DFT results

DFT (PBE) gives the (100) surface of HfZrO4 (space group I-4m2) (4.0 Å film) a calculated min. direct gap of 4.364 eV.

DFT-LDA gives the (001) surface of Al2 Cu1 (space group P2/m) (6.5 Å film) a calculated electronic band gap of 0.00 eV. In the lab, bulk Al2 Cu1 (Al2 Cu1 type, I4/mcm) shows a band gap of 0 eV (a metal, no gap).

PBE+D3(BJ) predicts that the (11-20) surface of Mg1 Te2 Zn1 (space group P3m1) (8.8 Å film) has an IP of 5.59 eV.

r2SCAN meta-GGA gives Hf1 Pt1 Se2 Te2 (space group Pm) a calculated electronic band gap of 0.00 eV.

DFT (PBE) gives the (11-20) surface of Al1 Ti1 (space group P-6m2) (8.5 Å film) a WF of 3.40 eV.

DFT (PBEsol) gives a sheet of 4H-NbSe2 (space group P-6m2) (1 layer) an average DOS within approximately ±0.2 eV of the Fermi level of 0.853 states/eV per atom.

DFT (PBEsol) predicts that the (110) surface of N1 Nb1 (space group I4_1md) (6.1 Å film) has an IP of 3.00 eV.

DFT (PBEsol) predicts that Fe2 Ni9 Pt1 (space group Cmmm) has a spin polarisation of the electronic states near the Fermi level of -50.51 % and a maximum local spin moment of 2.825 μB.

DFT (PBE) gives calcite-type InBO3 a V/N of 10.9 Å^3/atom. In the lab, it shows a volume of 10.36 Å³/atom (296 K, diffraction).

DFT (PBEsol) predicts that the (010) surface of HfZrTiN3 (space group Imm2) (6.7 Å film) (remark: doubtful: it includes the strain energy of another functional's geometry) has a surface energy γ of 1.61 J/m^2.

DFT (PBEsol) gives the (010) surface of C1 N2 Ta3 (space group Amm2) (18.3 Å film) a WF of 4.47 eV.

r2SCAN meta-GGA gives a neutral Sb vacancy (site 1 of 3) in a sheet of BiSb3Se4Te2 (20-atom cell, from the pure elements) a formation energy E_f of 2.18 eV.